Computed values

monoclinic F1 S1 Sr1 in C2/m, no. 12; r²SCAN (remark: without LO-TO splitting); highest zone-center phonon 507 cm-1
MgCrBr6 in R-3; r²SCAN (remark: without LO-TO splitting); highest zone-center phonon 244 cm-1
CdAlGaSe3Te in P1, +3% biaxial strain in the (100) plane, other dimensions held; GGA-PBEsol (remark: without LO-TO splitting); highest zone-center phonon 339 cm-1
trigonal In1 S3 Si1 in P-31m, no. 162; rVV10 (remark: without LO-TO splitting); highest zone-center phonon 555 cm-1
orthorhombic elemental bromine in Fmmm, no. 69, P = 2 GPa; r2SCAN+D3(BJ) (remark: without LO-TO splitting); highest zone-center phonon 243 cm-1 [measured: Br (Cmce) at ambient pressure: highest zone-centre phonon 301 cm⁻¹ (Raman spectroscopy)]
tetragonal Al3 Ru4 W1 in I4/mmm, no. 139, ε = -2.25% along [100], all other strain components zero; MACE-MPA-0 (machine-learned potential) (remark: without LO-TO splitting); highest zone-center phonon 346 cm-1
trigonal Al1 B1 N4 Sc2 in P3m1, no. 156; SevenNet-l3i5 (machine-learned potential) (remark: without LO-TO splitting); highest zone-center phonon 1122 cm-1
Zr2Co in I4/mcm; EAM (force field) (remark: doubtful: it relaxed to a cell whose proportions differ from the given one's by over 8%; without LO-TO splitting); highest zone-center phonon 267 cm-1
tetragonal In2 Pb1 Sn1 in I-4m2, no. 119, ε = +2% along [010], all other strain components zero; r²SCAN (remark: without LO-TO splitting); highest zone-center phonon 92 cm-1
Ti2N2O in C2/m; r²SCAN (remark: without LO-TO splitting); highest zone-center phonon 698 cm-1
orthorhombic In1 Li1 S1 Se1 in I2$_1$2$_1$2$_1$, no. 24, uniaxial [100] strain of -3%; r²SCAN (remark: without LO-TO splitting); highest zone-center phonon 365 cm-1
tetragonal Cu5 Sb1 Te2 in I4/mmm, no. 139, cell parameters taken from Ni$_5$SbTe$_2$; rVV10 (remark: without LO-TO splitting); highest zone-center phonon 204 cm-1